* Pt4In3Sn in Fmmm, #69, lattice parameters set to Pt4In3Ga values: PBEsol N(E) within ~0.2 eV of EF 0.354 states/eV per atom, VRH shear modulus G 26.86 GPa, E_VRH 77.16 GPa, Hill-averaged Poisson ratio 0.436, longitudinal wave speed cL in a polycrystal 3.936 km s⁻¹, polycrystalline transverse sound velocity 1.323 km s⁻¹
* SrCaMg4Al4N8 in P1, +1.5% biaxial strain in the (001) plane: r2SCAN strain energy Es 4.520 meV atom⁻¹, average in-plane stress (tensile positive) 4.076 GPa
* Hg2SnGeP4 in I-4, #82: AM05 volume per atom 23.8 A^3/atom
* CsRbSnI6 in P4/nmm, #129: HSE12 calculated electronic band gap 0.89 eV
* GaVO4 in Cmcm, #63, +1.5% uniaxial deformation along [100], cell otherwise fixed: r2SCAN strain energy Es 2.000 meV atom⁻¹, uniaxial stress (tension positive) 4.115 GPa
* Mn2Fe2Pd3 in Imm2, #44: r2SCAN (remark: doubtful: it relaxed to a cell whose proportions differ from the given one's by over 8%) calculated electronic band gap 0.00 eV
* In2AlSe4 in I-4, #82: PET-OMat-S (machine-learned potential) total energy with respect to the I-42m-ordered phase 11.72 meV atom⁻¹
* MnFeGe in Pmmn: PBEsol frequency of the lowest Γ-point optical mode (negative values denote imaginary frequencies) 87.96 cm^-1
* Pb5GeO8 in P-1, #2, lattice parameters set to SnPb5O8 values: rev-vdW-DF2 calculated lowest direct band-gap energy E_dir 2.151 eV
* C26H16O2 in P21/c, +2% biaxial strain in the (010) plane: HSE06+D3(BJ) (remark: doubtful: the cell isn't fully relaxed) average electron effective mass 1.67 m0
* 4H-SiC: PBEsol volume per atom 10.4 A^3/atom; vs measured: SiC (R3m): volume = 10.35 Å³/atom (diffraction)
* Mo4CrAlN2 in P-6m2: r2SCAN volume per atom 12.5 A^3/atom
* TaNb2W3Al2 in C2, #5: r2SCAN average Nb-site bond length (14 nearest neighbors) 2.952 Å
* GaSiO3 in P-31m, #162, [1-100]–[0001] shear strain: +1.5%: PBEsol average electron effective mass 0.39 m0
* MgHg2ZnO4 in Pmm2, #25: r²SCAN+D3(BJ) N(E) within ~0.2 eV of EF 0.103 states/eV per atom
* Pb3Si13 in R3m, at 2 GPa: r2SCAN volume per atom 22.6 A^3/atom
* 1T-PdSe2, +2% uniaxial deformation along [1-100], cell otherwise fixed: PBEsol N(E) within ~0.2 eV of EF 0.407 states/eV per atom, average Fermi velocity 5.654 10⁵ m/s, strain energy Es 2.868 meV atom⁻¹, uniaxial stress (tension positive) 2.820 GPa
* Zr4Ta2SiC4 in C2/m, #12: r2SCAN a-axis lattice constant 5.862 Å, b lattice parameter 10.09 Å, cell length c 5.858 Å, volumetric mass density 8.286 g/cc, average nearest-neighbor distance 2.279 Å, interaxial angle β in the conventional cell 111.7 degrees
* ZrW2NbC4 in C2/m, #12: BLYP formation energy per atom -0.42 eV atom⁻¹
* C4H9N5 in C2/c, #15: B3PW91 calculated electronic band gap 7.30 eV
* Sn6Se5S in P-62m, #189: PBEsol N(E) within ~0.4 eV of EF 0.214 states/eV per atom
* NbMoW5 in Cm: r2SCAN volume per atom 16.2 A^3/atom
* Ge3PbC4 in Pm, #6: vdW-DF2 N(E) within ~0.2 eV of EF 0.269 states/eV per atom
* AuAgCl6 in P312, #149: AM05 (remark: doubtful: it includes the strain energy of another functional's geometry) formation energy per atom -0.13 eV atom⁻¹
* Mn3NbCd8 in P3m1, #156, under 10 GPa: PBEsol a-axis lattice constant 5.318 Å, cell length c 8.488 Å, volumetric mass density 9.241 g/cc, average nearest-neighbor distance 2.688 Å, mean first-shell distance at the Cd site 2.836 Å
* CaIrO3-type MgGeO3: r2SCAN median optical transition energy 11.62 eV
* Ag6AsPS8 in Pm, #6: r2SCAN volume per atom 22.0 A^3/atom
* Cu3GeO4 in I-42m, #121: LDA (remark: doubtful: it includes the strain energy of another functional's geometry) formation energy per atom -1.00 eV atom⁻¹
* Rb2FeSe2O6 in R-3m, #166, lattice parameters set to K2FeSe2O6 values: OFR2 highest spin moment of any atom 3.566 μB
* InAu2SnBi in C2/m, #12: MACE-MPA-0 (machine-learned potential) frequency of the lowest Γ-point optical mode (negative values denote imaginary frequencies) 24.91 cm^-1
* Ni3Ge in Fm-3m, #225: PBEsol (remark: doubtful: the cell is unstable against strain in DFT) single-crystal elastic constant C11 195.8 GPa, single-crystal elastic constant C12 224.2 GPa, single-crystal elastic constant C44 121.1 GPa
* alpha-V2O5, [010]–[001] shear strain: +2.25%: PBEsol strain energy Es 0.644 meV atom⁻¹, shearing stress 0.724 GPa